Computed values

| Compound | Symmetry | System | Method | Remark | Result | measured |
|---|---|---|---|---|---|---|
| rubidium germyl | P2₁/m | - | r2SCAN | - | formation energy -0.2 eV per atom | - |
| Ti₅Cr | Cmmm | - | PBEsol | - | volume 16 Å³ per atom | - |
| SnSiGe2 | R3m | Ga substituting for Sn (site 2 of 2), 1 in 8 | PET-OMAD-S (machine-learned potential) | - | substitution energy -0.2 eV | - |
| beryllium diphosphide | C2/c | vanadium replacing P (site 1 of 5), 1-in-16 replacement | PBEsol+SOC | - | theoretical gap between filled and empty levels 0.000 eV | - |
| Cs₃TlCd₂Ti₂O₈ | P4̄ | - | MACE-MPA-0 (machine-learned potential) | - | formation energy -2.1 eV per atom | - |
| Pd₆SnTe₂(101̄0) surface | P6̄2m | film thickness 19.3 Å | SOGGA | - | density of states within about 0.2 eV of the Fermi level 0.453 states/eV per atom | - |
| Pd₄Ga₃Ge | R3 | neutral vacant Pd site (Va_Pd) (next to 5 Ga, 2 Ge and 6 Pd), relative to the pure elements, supercell of 32 atoms | r2SCAN+SOC | doubtful: it includes the strain energy of another functional's geometry | formation energy 1.5 eV | - |
| InSb₂S₄F | - | Mg replacing Sb (Mg_Sb) (5-fold site) in a sheet, 1-in-8 replacement | r2SCAN | doubtful | ionization potential 6.0 eV | - |
| Cs2CeCl6 | P-3m1 | - | r2SCAN | - | volume 33 Å³ per atom | volume 32.48 Å³/atom (diffraction) |
| Au₃CuIn(001) surface | P2₁/c | film thickness 8.3 Å | LDA | - | density of states within about 0.2 eV of the Fermi level 0.364 states/eV per atom | - |
| MoSi2-type Au₂Al(100) surface | - | film thickness 6.7 Å | MVS | - | work function 4.2 eV | - |
| Ca₂Cu₂Si(010) surface | C2/c | film thickness 11.0 Å | vdW-DF2 | - | density of states within about 0.2 eV of the Fermi level 0.473 states/eV per atom | - |
| WMoPt₄(110) surface | P4/mmm | film thickness 3.9 Å | PBEsol | - | surface energy 2.7 J/m² | - |
| Ti₃In₂Se₆ | C2/m | vanadium replacing Ti (site 2 of 2), 1-in-9 replacement | r2SCAN | - | density of states within about 0.4 eV of the Fermi level 0.367 states/eV per atom; spin polarisation near the Fermi level 52.75 %; net spin moment of the cell 1.06 μB; largest spin moment on one atom 2.330 μB | - |
| Al₇P₄Sb₃ | R3 | neutral vacant Al site (Va_Al) (site 1 of 3), relative to the pure elements, supercell of 42 atoms | rVV10 | doubtful: it includes the strain energy of another functional's geometry | formation energy 4.2 eV | - |
| FeNi6Ga | P4/mmm | neutral Fe-on-Ni antisite (next to 2 Fe, 2 Ga and 8 Ni), 32-atom cell | PBEsol | - | density of states within about 0.4 eV of the Fermi level 0.842 states/eV per atom; spin polarisation near the Fermi level -32.24 %; net spin moment of the cell 23.12 μB; largest spin moment on one atom 2.798 μB | - |
| CaLaFe2O6 | Pmn21 | Sc substituting for La, 1 in 4 | r2SCAN | - | density of states within about 0.4 eV of the Fermi level 0.220 states/eV per atom; spin polarisation near the Fermi level 7.05 %; net spin moment of the cell 35.51 μB; largest spin moment on one atom 3.707 μB | - |
| pyrite-type tin(IV) oxide | Pa3̄ | Mo replacing Sn (Mo_Sn), Mo doping level: 6.25% | AM05 | doubtful: the moment doesn't fit the electron count, so bands are partly filled on this k-mesh | net spin moment of the cell 1.037 μB; largest spin moment on one atom 0.752 μB | - |
| Ba₃Sr(100) surface | C2/m | film thickness 15.3 Å | r2SCAN | - | mean distance to the nearest neighbour 4.447 Å; distance between the film's outermost nuclei 12.79 Å; shortest distance between two atoms 4.384 Å | - |
| lithium azide | C2/m | - | r2SCAN | - | lattice constant a 5.516 Å; lattice constant b 3.269 Å; lattice constant c 4.835 Å; density 1.928 g/cm³; mean distance to the nearest neighbour 1.425 Å; mean distance from Li to its 6 nearest neighbours 2.223 Å | a = 5.627, b = 3.319, c = 4.979 Å (on the paper's own axes), density 1.83 g/cm³ (monoclinic) |
| double perovskite strontium yttrium tantalate(010) surface | - | film thickness 8.8 Å | HISS+SOC | - | theoretical band gap 5.5 eV | bulk Sr2YTaO6 (P21/c): band gap 4.7 eV (powder, diffuse reflectance) |
| LaPt₆Ge₃Si | P6̄m2 | neutral vacant Pt site (Va_Pt) (4-fold site), 33 atoms/cell | TM | - | density of states within about 0.4 eV of the Fermi level 0.403 states/eV per atom | - |
| Sc₂InN(001) surface | Cmcm | film thickness 4.5 Å | r2SCAN | - | density of states within about 0.2 eV of the Fermi level 0.553 states/eV per atom | - |
| TaCo₅(100) surface | Cmmm | film thickness 5.3 Å | HSE06 | - | net magnetic moment 1.3 μB per atom | - |